{"formula": "Mg-Ag compound Mg₅Ag", "sg": "#189", "xc": "r²SCAN", "average volume per atom [Å^3/atom]": 20.6}
{"formula": "AlGeSbO₆", "sg": "#102", "xc": "HSE06", "calculated E_g [eV]": 3.92}
{"formula": "potassium thorium iodide K₂ThI₆", "sg": "#162", "xc": "r2SCAN+rVV10", "formation enthalpy [eV/atom]": -1.52}
{"formula": "Mn3CrO8", "sg": "P1", "xc": "r²SCAN", "formation enthalpy [eV/atom]": -2.02}
{"formula": "K₂Cu₃PSe", "sg": "#160", "xc": "HSE06", "calculated smallest valence-to-conduction band separation at the same k-point [eV]": 2.58, "density [g/cm3]": 3.17}
{"formula": "gadolinium bismuth aluminum oxide GdBiAl₂O₆", "sg": "#146", "xc": "r²SCAN", "formation enthalpy [eV/atom]": -2.90}
{"formula": "Y-Pt-Bi compound YPt₅Bi", "sg": "#166", "xc": "r²SCAN", "average volume per atom [Å^3/atom]": 18.8}
{"formula": "La3Ir2Au", "sg": "R-3c", "xc": "r²SCAN", "magnetic moment [Bohr magnetons per atom]": 0.00}
{"formula": "B₃O₄F", "sg": "#29", "xc": "DD-r2SCANH", "excess of the smallest direct bandgap over the fundamental bandgap at the DD-r2SCANH level [eV]": 0.16}
{"formula": "strontium yttrium ruthenium oxide Sr₂YRuO₆", "sg": "#14", "xc": "HSE06", "average volume per atom [Å^3/atom]": 13.6}
{"formula": "Au-In-Sn compound Au₄In₃Sn₅", "sg": "#4", "xc": "r²SCAN", "average volume per atom [Å^3/atom]": 24.5}
{"formula": "Nd₂O₂S", "sg": "#164", "xc": "HSE06", "remark": "4f levels left out", "calculated smallest valence-to-conduction band separation at the same k-point [eV]": 4.48}
{"formula": "cesium lanthanum zinc telluride CsLaZnTe₃", "sg": "#63", "xc": "r²SCAN", "density [g/cm3]": 5.01, "decomposition energy ΔE_d (compound minus competing phases) [meV/atom]": -4, "atomisation energy per atom [eV/atom]": 3.52, "expt.": "density 5.248 g/cm³ (orthorhombic, 153 K, calculated from X-ray cell)"}
{"formula": "Cu-Ga compound Cu₃Ga", "sg": "#221", "case": "(221) surface", "xc": "r²SCAN", "γ_surf [J m-2]": 1.43}
{"formula": "merenskyite (PdTe₂)", "xc": "PBE", "density [g/cm3]": 7.91, "decomposition energy ΔE_d (compound minus competing phases) [meV/atom]": -63, "atomisation energy per atom [eV/atom]": 3.18, "DOS(E_F) [per eV per atom]": 0.50, "expt.": "density 8.3 g/cm³ (Cd(OH)2 (C6) type, single crystal, X-ray density)"}
{"formula": "Ba-Pd-Pb compound BaPd₂Pb₂", "sg": "#12", "xc": "r²SCAN", "average volume per atom [Å^3/atom]": 27.0}
{"formula": "BiCdO₂I", "sg": "#11", "xc": "HSE06", "calculated E_g [eV]": 3.09, "expt.": "BiCdO2I (alloy, I4/mmm): band gap 2.52 eV (nanostructure, optical absorption edge)"}
{"formula": "LiYW2O8", "sg": "P2", "xc": "r²SCAN", "density [g/cm3]": 6.64, "decomposition energy ΔE_d (compound minus competing phases) [meV/atom]": 15, "atomisation energy per atom [eV/atom]": 6.43, "expt.": "LiYW2O8 (wolframite type, P2/c): density 6.73 g/cm³ (single crystal)"}
{"formula": "iridium arsenide IrAs", "sg": "#62", "xc": "r2SCAN+rVV10", "magnetic moment [Bohr magnetons per atom]": 0.00}
{"formula": "Lu-Ir-Zn compound LuIrZn₂", "sg": "#225", "xc": "PBE", "formation enthalpy [eV/atom]": -0.39}
{"formula": "potassium tin arsenide K₂SnAs₂", "sg": "#72", "xc": "DD-RSH-CAM with spin-orbit coupling", "calculated DD-RSH-CAM minimum direct gap minus fundamental gap [eV]": 0.10}
{"formula": "UO2(OH)", "sg": "Cm", "xc": "r2SCAN+rVV10", "site magnetic moment (max.) [μB]": 0.86, "saturation magnetization [T]": 0.00, "energy gain of the FM state over the most stable alternative spin configuration [meV per magnetic atom]": -2}
{"formula": "Ti-Bi compound Ti₃Bi", "sg": "#223", "xc": "PBE", "density [g/cm3]": 7.81, "decomposition energy ΔE_d (compound minus competing phases) [meV/atom]": -11, "atomisation energy per atom [eV/atom]": 4.71, "DOS(E_F) [per eV per atom]": 2.03}
{"formula": "iron fluoride FeF₂", "sg": "#225", "xc": "PBE", "magnetic moment [Bohr magnetons per atom]": 0.00, "expt.": "FeF2 (amorphous): saturation moment per atom 1.3 μB (film, approximate; saturated at high field, below 21 K, magnetization)"}
{"formula": "Ti6ZnSn", "sg": "P-6m2", "xc": "r²SCAN", "average volume per atom [Å^3/atom]": 17.1}
{"formula": "lithium vanadium oxide LiVO₂", "sg": "#141", "xc": "r2SCAN+U", "formation enthalpy [eV/atom]": -2.48}
{"formula": "NaCaLuF6", "sg": "P3", "xc": "r2SCAN0", "calculated E_g [eV]": 11.20}
{"formula": "PNH3Cl3", "sg": "Cm", "xc": "r2SCAN+D4", "density [g/cm3]": 1.82, "decomposition energy ΔE_d (compound minus competing phases) [meV/atom]": 129}
{"formula": "potassium lithium antimonide KLi₂Sb", "sg": "#166", "xc": "r²SCAN", "density [g/cm3]": 2.60, "decomposition energy ΔE_d (compound minus competing phases) [meV/atom]": 7, "atomisation energy per atom [eV/atom]": 2.33}
{"formula": "NbTe3Br6", "sg": "P-1", "xc": "r2SCAN+rVV10", "average volume per atom [Å^3/atom]": 31.9}
{"formula": "La-Sm-Mg-Cu compound La₅Sm₃Mg₂Cu₂", "sg": "#216", "xc": "PBEsol", "f → unoccupied band transition energy within Hubbard-I [eV]": 5.5}
{"formula": "thorium hafnium telluride ThHf₂Te₆", "sg": "#162", "xc": "r2SCAN+rVV10", "average volume per atom [Å^3/atom]": 34.0}